Computed values

According to PBEsol, Pb2GaSbO6 (space group P4/mmm) has an average volume per atom of 12.5 Å³/atom.
At the rev-vdW-DF2 level, ordered AlP0.5Sb0.5 (space group P-4m2) (-2.4% uniaxial strain along [100]) shows a lowest Γ-point phonon frequency excluding acoustic modes (imaginary reported as negative) of 94.46 cm⁻¹.
At the PBEsol level, lead zirconate titanate 50/50 (space group I4mm) (+1.5% biaxial strain in the (001) plane) shows a lowest Γ-point phonon frequency excluding acoustic modes (imaginary reported as negative) of -50.58 cm⁻¹, a direction-averaged optical dielectric constant of 6.951, a zero-frequency electronic refractive index (directional average) of 2.636 and a signed birefringence (n_ε − n_ω) of -0.032. In experiments on PbZr0.5Ti0.5O3 (alloy, P4mm), the refractive index is 2.54 (film, ellipsometry at 633 nm). In experiments on PbZr0.5Ti0.5O3 (perovskite, P4mm), the electronic permittivity is 5.64 (film, spectroscopic ellipsometry).
According to PBE, Si5C (space group P3m1) has an average volume per atom of 16.9 Å³/atom.
According to HSE06@PBE, disodium disilicate (space group Ccc2) has a calculated VBM–CBM gap of 6.28 eV.
At the PBE level, Mg3Cu3As4 (space group P-43m) (+1% biaxial strain in the (001) plane) shows a mean density of states in a window of roughly ±0.2 eV centred on E_F of 0.508 states/eV per atom, a strain energy of 0.870 meV atom⁻¹ and a mean in-plane stress σ_∥ (positive = tensile) of 0.730 GPa.
According to PBE, PtPd2NiSi4 (space group Pm) has a cell length a of 5.544 angstrom, a b-axis lattice constant of 3.485 angstrom, a lattice parameter c of 5.986 angstrom, a calculated density of 8.314 g cm⁻³, a mean nearest-neighbor separation of 2.396 angstrom and a conventional unit cell angle β of 90.28 degrees.
According to SevenNet-0+D3(BJ) (machine-learned potential), a 2D form of hafnium(IV) selenide (-0.8% biaxial strain in its plane) (remark: without LO-TO splitting) has a highest-frequency Γ mode without LO–TO splitting of 211 cm⁻¹.
According to PBE+D3(BJ), AgO4I (space group I-42m) (-2% biaxial strain in the (001) plane) has a cell length a of 5.105 angstrom, a lattice parameter c of 7.298 angstrom, a calculated density of 5.216 g cm⁻³, a mean nearest-neighbor separation of 1.902 angstrom, a minimum distance from I to its nearest neighbors of 1.807 angstrom and a maximum first-shell bond length around iodine of 1.807 angstrom. Measurements on unstrained AgO4I (I41/a) find a density of 5.57 g/cm³.
According to PET-MAD-S 1.6 (machine-learned potential), Zr3Ge3N8 (space group R3) (-2% biaxial strain in the (0001) plane) has a strain energy of 9.129 meV atom⁻¹ and a mean in-plane stress σ_∥ (positive = tensile) of -6.280 GPa.
At the r²SCAN level, CaMg2Bi2 (space group P-3m1) shows a cell length a of 4.745 angstrom, a lattice parameter c of 7.706 angstrom, a calculated density of 5.600 g cm⁻³ and a mean nearest-neighbor separation of 2.995 angstrom. As measured, CaMg2Bi2 (P-3m1) has a = 4.73, c = 7.68 Å (diffraction) and a density of 5.8 g/cm³ (Al2CaSi2 type, direct density measurement).
At the revPBE level, CdLaYO4 (space group I4mm) shows a calculated VBM–CBM gap of 0.98 eV.
At the PBE level, La2AgCuSb4 (space group P-4m2) shows an average volume per atom of 26.1 Å³/atom.
According to rev-vdW-DF2, SnMoS2Se2 (space group P-6m2) (+1% biaxial strain in the (0001) plane) has a lowest Γ-point phonon frequency excluding acoustic modes (imaginary reported as negative) of -42.51 cm⁻¹.
At the GFN1-xTB (tight binding) level, Zr3S4 (space group Cmmm) (+3% biaxial strain in the (100) plane) shows a calculated VBM–CBM gap of 0.00 eV.
At the PBE+U level, NaMg4VO7 (space group P6_3mc) shows a max. atomic spin moment m_s of 0.000 μ_B.